DFT results

Al8CuPtIr2 (No. 21) (under uniaxial strain of +2.4% in the [001] direction) was studied in RPBE, where its theoretical VBM–CBM gap equals 0.0 eV.

Within PET-MAD-S 1.6 (machine-learned potential), ordered W0.75Mo0.25N (No. 25) ((100) in-plane biaxial strain of -0.8%) is found to have a volume of 10 Å^3/atom.

ScGaP2O8 (P-4) (-2% biaxial strain in the (001) plane) was studied in DFT (PBEsol), where its relative change in the (001) interplanar spacing equals 1.252 %.

LiNbO3 (Cmcm) was studied in PET-OMAD-S (machine-learned potential), where its bulk elastic modulus equals 73 GPa. Experiment gives LiNbO3 (R3c) a bulk modulus of 115.4 GPa (single crystal, 298 K, constant E, Reuss value from measured single-crystal elastic constants).

Fe2PtNi5 (P4/mmm) was studied in DFT (PBEsol), where its magnetization M equals 1.2 μB per atom.

Within DFT (PBEsol), Au5FBr4 (I4/mmm) is found to have a density ρ of 9.895 g/cm³, an average distance from each atom to its closest neighbor of 2.514 Å, a unit cell dimension a of 9.014 Å, a length of lattice vector c of 5.466 Å and a mean distance between the Au site and its first-shell neighbors of 2.696 Å.

WReS2Te2 (P-6m2) was studied in rev-vdW-DF2, where its volume equals 21 Å^3/atom.

AlBaSiH (No. 156) ((0001) in-plane biaxial strain of +0.5%) was studied in revPBE, where its volume equals 22 Å^3/atom.

Within DFT (PBE), Cu2NiNb (No. 216) is found to have a volume of 13 Å^3/atom.

gaspéite (nickelous carbonate) was studied in DFT (LDA) (remark: not the ground state), where its largest atomic spin magnetic moment equals 1.574 μB. In the lab, it shows an ordered moment of 1.9 μB (for Ni, at 4.5 K, by neutron diffraction, on a powder).

Within DFT (r2SCAN), manganese metatitanate-II ((0001) in-plane biaxial strain of -1.5%) is found to have a magnetization M of 0.0 μB per atom.

Within DFT (PBE), beta-Si3N4 (P63/m) (-1% biaxial strain in the (0001) plane) (remark: doubtful) is found to have a strain energy of 3.734 meV per atom.